At the GGA-PBEsol level, orthorhombic LaLuO3 (+1.6% biaxial strain in the (010) plane, other dimensions held) shows an electron effective mass of 2.03 m_e. According to CHGNet 0.3.0 (machine-learned potential), La2O2Se (P-3m1) has a volume of 21 Å³/atom. Measurements on it find a volume of 20.44 Å³/atom (diffraction). According to GGA-PBEsol, MnFe3B4 (Pm) has a volume of 8 Å³/atom. According to PET-MAD-S 1.6 (machine-learned potential), PtAu (P-6m2) has a bulk modulus of 175 GPa. According to GGA-PBEsol, Ca2HfPbO6 (P4/mmm) has a density of 6.651 g/cm³, a mean distance to the nearest neighbour of 2.210 Å, a lattice constant a of 4.128 Å, a lattice constant c of 8.231 Å and a mean distance from the Hf site to its 6 nearest neighbours of 2.045 Å. According to GGA-PBEsol, Co3InPbS2 (R-3m) (-4.5% biaxial strain in the (0001) plane) has a lattice constant a of 5.056 Å, a lattice constant c of 13.86 Å, a density of 9.139 g/cm³, a mean distance to the nearest neighbour of 2.274 Å, a shortest distance from Co to its first shell of neighbours of 2.132 Å and a longest distance from Co to its first shell of neighbours of 2.132 Å. At the PBE+D4+SOC level, CsBr (P6_3/mmc) (remark: doubtful: it includes the strain energy of another functional's geometry) shows an energy relative to the rocksalt structure of 65.38 meV/atom. At the optB86b-vdW level, SnGeSe2 (R-3m) (+3.6% uniaxial strain along [11-20]) shows a volume of 25 Å³/atom.